First-principles data

According to r²SCAN, Li<sub>3</sub>NbO<sub>4</sub> (space group Imm2) has an energy of formation of -2.37 eV/atom.
According to HSE06, Tl2HfCl2Br4 (space group C2/m) has a calculated band gap of 4.23 eV.
According to HSE06, Ba<sub>2</sub>LaNbO<sub>6</sub> (space group I4/m) has a calculated band gap of 4.60 eV.
At the PET-OMAD-S (machine-learned potential) level, D022 VNi3 (space group I4/mmm) (-1.5% biaxial strain in the (001) plane) shows a volume of 10.6 Å³/atom. Experimentally, unstrained VNi3 (I4/mmm) has a volume of 11.14 Å³/atom (diffraction).
According to r²SCAN, InAl<sub>4</sub>SbP<sub>4</sub> (space group Cm) has a mean electronic relative permittivity of 8.456 and a long-wavelength refractive index (mean over directions) of 2.908.
At the r2SCAN+D3(BJ)-ATM level, GaP shows a volume of 20.0 Å³/atom. In experiments on it, the volume is 20.24 Å³/atom (diffraction).
According to PBEsol, TaNbSi<sub>3</sub>C<sub>5</sub> (space group P3m1) has an elastic constant C44 of 66.94 GPa, a Poisson's ratio (Hill average) of 0.285, a longitudinal speed of sound in a polycrystal of 7.670 km/s, a transverse speed of sound in a polycrystal of 4.207 km/s and an elastic Debye temperature of 613.3 K.
According to HSE06, BAlAs<sub>2</sub> (space group Pmm2) (+3% biaxial strain in (001), no Poisson relaxation) has a mean distance to the nearest neighbour of 2.225 Å, a shortest distance from As to its first shell of neighbours of 2.124 Å and a longest distance from As to its first shell of neighbours of 2.475 Å.
At the PBEsol level, LaYW2N6 (space group Amm2) shows a mean electronic relative permittivity of 8.547 and a long-wavelength refractive index (mean over directions) of 2.924.
According to PBEsol, BaAg<sub>2</sub>PtAu (space group I4mm) has a lowest optical phonon at the zone centre (negative if imaginary) of 62.09 cm⁻¹, a resistivity from phonons at 300 K (in the basal plane) of 15.65 μΩ cm, a resistivity from phonons at 300 K (along c) of 9.544 μΩ cm, an electron-phonon coupling constant λ of 0.211 and an electrons' mean free path at 300 K of 15.80 nm.
At the AM05 level, CaMg<sub>2</sub>NSb (space group P4/mmm) shows a volume of 18.6 Å³/atom.
According to HSEsol, MgIr<sub>3</sub> (space group Imm2) (biaxially strained by -1.5% in the (001) plane) has a density of states within about 0.2 eV of the Fermi level of 0.330 states/eV per atom, a mean Fermi velocity of 7.552 10⁵ m/s, an energy relative to the unstrained cell of 11.93 meV/atom and a mean in-plane stress, positive in tension of -9.389 GPa.
According to r2SCAN+D3(BJ), Li<sub>2</sub>ZnBr<sub>2</sub>Cl<sub>2</sub> (space group Cmm2) has a mean electron mass of 0.40 m_e.
According to HSE06, cubic perovskite BaFeO<sub>3</sub> has a lowest optical phonon at the zone centre (negative if imaginary) of 137.1 cm⁻¹.
At the MACE-MPA-0 (machine-learned potential) level, ZnAlGaO4 (space group Imma) shows a volume of 10.3 Å³/atom.
At the HSE06 level, Pt2RhSc (space group P4/mmm) (-2% uniaxial deformation along [100]) shows a calculated band gap of 0.00 eV.